Computed values

Au5AgGa2 (space group I4/mcm), palladium incorporated on the silver sublattice (Pd_Ag), site fraction 1/4
functional: MACE-MPA-0 (machine-learned potential)
substitution energy E_sub: -0.13 eV

cobalt orthotellurate (Co3TeO6) (space group R3)
functional: PBEsol
remark: not the ground state
electronic density of states near the Fermi level (within about 0.4 eV): 0.870 states/eV per atom
maximum atom-resolved spin moment: 2.556 Bohr magnetons
experimental value: ordered moment = 2.87 μB (for Co, 1.5 K, neutron powder diffraction)

Cu2ZnGeS2Te2 (space group Fmm2)
functional: PBEsol
reflectivity R(λ = 589 nm): 29.69 %
index of refraction at 589 nm: 3.215
extinction coefficient at 589 nm: 0.723
index of refraction at 193 nm: 1.809
extinction coefficient at 193 nm: 2.180

Ta3W5 (space group P4/mmm), (110) surface, 11.3 Å film
functional: r2SCAN+SOC
workfunction: 4.83 eV